First-principles data

DFT-HSE06 gives Bi2MgSrCs2 (#11) a calculated bandgap energy of 1.11 eV.
DFT-r2SCAN predicts that Fe3CoIr2Si2 (P-4m2) has a mean atomic volume of 12.3 Å³ per atom.
r2SCAN+D4 predicts that Sb2Te2Se (#166) has a mean atomic volume of 31.0 Å³ per atom.
optB86b-vdW gives P (#221) a formation energy from the elements of 0.07 eV per atom. When P (red) is measured, the formation enthalpy is -4.17 kcal/mol (298 K, relative to white phosphorus).
DFT-r2SCAN predicts that ordered Ba0.5Sr0.5Rh2Ge2 (#123) (no spin) has a calculated bandgap energy of 0.00 eV.
DFT-r2SCAN predicts that B2O3 (#5) has a calculated E_g^dir of 7.13 eV.
r2SCAN+rVV10 gives CsGdZnSe3 (Cmcm) a formation energy from the elements of -1.64 eV per atom.
DFT-PBE gives AgPtMg2 (#225) a mean atomic volume of 17.1 Å³ per atom.
r2SCAN+D4 predicts that PNH3Br3 (#12) has a mean atomic volume of 20.3 Å³ per atom.
r2SCAN+U gives CoICl (#9) a net magnetization of 0.00 μB per atom.
r2SCAN+D4 gives Li4BiSe2I3 (P3m1) a net magnetization of 0.00 μB per atom.
DFT-r2SCAN gives Ca2BaF6 (#139) a net magnetization of 0.00 μB per atom.
r2SCAN+rVV10 gives CuHoF4 (#65) a modulus of rigidity (G) of 52 GPa and a Young's modulus of 134 GPa.
r2SCAN+U predicts that PdCo3F12 (#2) has a calculated bandgap energy of 0.93 eV.
DFT-r2SCAN gives ordered Ba0.5Ca0.5Mn2As2 (#123) a mean atomic volume of 21.9 Å³ per atom.
r2SCAN+U predicts that AuCrF5 (C2/c) has a net magnetization of 0.00 μB per atom.
DFT-r2SCAN gives U2Sc (P6/mmm) a crystal density of 13.80 g/cc, an E_compound − E_competing phases of 186 meV atom⁻¹, a cohesive energy E_c of 4.80 eV per atom and a density of states at the Fermi level of 1.24 per eV per atom.
DFT-r2SCAN predicts that Mo3B2 (#127) has a crystal density of 9.05 g/cc, a cohesive energy E_c of 6.25 eV per atom and a density of states at the Fermi level of 0.47 per eV per atom. In the lab, it shows a density of 9.07 g/cm³ (tetragonal, theoretical density).
DFT-r2SCAN gives ZrNi4Te (F-43m) a net magnetization of 0.31 μB per atom.
DFT-r2SCAN predicts that Zn4Cu2Pt3Pd3 (#123) has a formation energy from the elements of -0.48 eV per atom.
DFT-r2SCAN predicts that Re3WHf2 (#40) has a net magnetization of 0.00 μB per atom.
DFT-r2SCAN predicts that GaZnGd (#194) has a calculated bandgap energy of 0.00 eV.
r2SCAN+D4 predicts that H2IBrO2 (P1) has a net magnetization of 0.00 μB per atom.
DFT-r2SCAN predicts that AlMnLi2H6 (#14) has a mean atomic volume of 7.0 Å³ per atom.
DFT-r2SCAN gives RbBC4N4 (#88) a calculated E_g^dir of 6.74 eV.
DFT-r2SCAN predicts that NaHClF (Ima2) has a net magnetization of 0.00 μB per atom.
DFT-r2SCAN gives Al9O3N7 (#160) a mean atomic volume of 10.1 Å³ per atom.
r2SCAN+rVV10 predicts that CuAsSe2 (#8) has a crystal density of 5.69 g/cc, a cohesive energy E_c of 3.25 eV per atom and a density of states at the Fermi level of 0.045 per eV per atom.
DFT-PBE gives CuAu (Imma) a mean atomic volume of 15.0 Å³ per atom. Measurements on it find a volume of 14.44 Å³/atom (diffraction).
DFT-r2SCAN predicts that Ga3AsS3 (#8) has a crystal density of 4.00 g/cc, an E_compound − E_competing phases of 22 meV atom⁻¹ and a cohesive energy E_c of 3.58 eV per atom.
DFT-r2SCAN gives Mn2O5P (#15) a formation energy from the elements of -2.25 eV per atom.
DFT-r2SCAN predicts that BaFe2Ge2 (I4/mmm) has a maximum local moment m_max of 2.77 Bohr magnetons, a saturation magnetisation μ_0M_s of 0.00 T, a magnitude of the spin polarisation P at the Fermi energy of 0.0 % and a FM stabilisation energy against the most favourable competing order of -97 meV per magnetic atom.